Calculated properties

We ran r2SCAN0 on CsLiSO4 (cesium lithium sulfate) (Pnma, No. 62) and found that its E_form is -2.10 eV per atom. We ran DFT (LDA) on EuMg2Sb2 (P-3m1, No. 164) and found that its E_form is -0.78 eV per atom. Experimentally, UB2 (P6/mmm) has a formation enthalpy of -0.56807 eV/atom (298 K). We ran DFT-PBEsol on UB2 (P6/mmm) and found that its E_form is -0.60 eV per atom. When La3CuGeSe7 (P63, No. 173) is calculated with HSE06+D3, the E_form is -1.67 eV per atom. When topaz-OH (Al2SiO4(OH)2) (Pnma, No. 62) is calculated with HSE06+D3, the E_form is -2.56 eV per atom. We ran optB88-vdW on Cs2HgSn3Se8 (P212121, No. 19) and found that its E_form is -0.61 eV per atom. When K2EuSiSe5 (P21/c, No. 14) is calculated with DFT (LDA), the E_form is -1.13 eV per atom. In experiments on Nb3Al (Pm-3n), the formation enthalpy is -0.2 eV/atom (powder, 298 K, Knudsen effusion vapour pressure). When A15 triniobium aluminide (Pm-3n, No. 223) is calculated with vdW-DF2, the E_form is -0.17 eV per atom. When ZrSe3 (zirconium triselenide) (P21/m, No. 11) is calculated with OFR2, the E_form is -1.17 eV per atom. Measurements on KI (Fm-3m) find a formation enthalpy of -327.6 kJ/mol (NaCl type, 298 K). When NaCl-type potassium iodide is calculated with r2SCAN, corrected for spin-orbit coupling, the E_form is -1.70 eV per atom. When GaAs (F-43m) is measured, the formation enthalpy is -17 kcal/mol (298 K). When ZB gallium arsenide is calculated with DFT (LDA), the E_form is -0.32 eV per atom. We ran r2SCAN+rVV10, corrected for spin-orbit coupling on hexagonal perovskite Ba3MgSb2O9 and found that its E_form is -2.61 eV per atom. In experiments on CuF2 (P21/c), the formation enthalpy is -128.8 kcal/mol, or -1.862 eV/atom (single crystal, 298.15 K, fluorine combustion calorimetry). When monoclinic copper(II) fluoride is calculated with HSE06+D3, the E_form is -1.77 eV per atom. In the lab, HfO2 (P21/c) shows a formation enthalpy of -1144.7 kJ/mol (monoclinic, 298 K). When monoclinic hafnium oxide is calculated with DFT-r2SCAN, the E_form is -3.84 eV per atom. In experiments on CrSi2 (P6222), the formation enthalpy is -23.1 kcal/mol (298 K). When C40 chromium disilicide (P6222, No. 180) is calculated with r2SCAN0, the E_form is 0.07 eV per atom. In the lab, Na2Ti3O7 (P21/m) shows a formation enthalpy of -3481.9 kJ/mol, or -3.0073 eV/atom (monoclinic, 298 K). We ran optB86b-vdW on Na2Ti3O7 (sodium trititanate) (P21/m, No. 11) and found that its E_form is -2.94 eV per atom. When tetragonal CsPb2Br5 is calculated with r2SCAN-L, the E_form is -1.32 eV per atom. When Lu5Sn3 (P63/mcm, No. 193) is calculated with optB88-vdW, the E_form is -0.66 eV per atom. When WB4 (tungsten tetraboride) (P63/mmc, No. 194) is calculated with PBE0, the E_form is -0.24 eV per atom. We ran revPBE on In6S7 (hexaindium heptasulfide) (P21/m, No. 11) and found that its E_form is -0.47 eV per atom. In experiments on SrB4O7 (Pmn21), the formation enthalpy is -3332.6 kJ/mol (orthorhombic, 298 K). We ran DFT-HSE06 on SrB4O7 (strontium tetraborate) (Pmn21, No. 31) and found that its E_form is -2.73 eV per atom. Experimentally, CsCl (Pm-3m) has a formation enthalpy of -442.8 kJ/mol, or -2.295 eV/atom (298 K). When α-CsCl (Pm-3m) is calculated with HSEsol, the E_form is -2.10 eV per atom. Experimentally, Pr2O3 (P-3m1) has a formation enthalpy of -432.5 kcal/mol, or -3.751 eV/atom (hexagonal, 298 K). When A-type praseodymium(III) oxide is calculated with MS2, the E_form is -3.37 eV per atom. We ran AM05 on Ag2In2GeSe6 (Cc, No. 9) and found that its E_form is -0.34 eV per atom.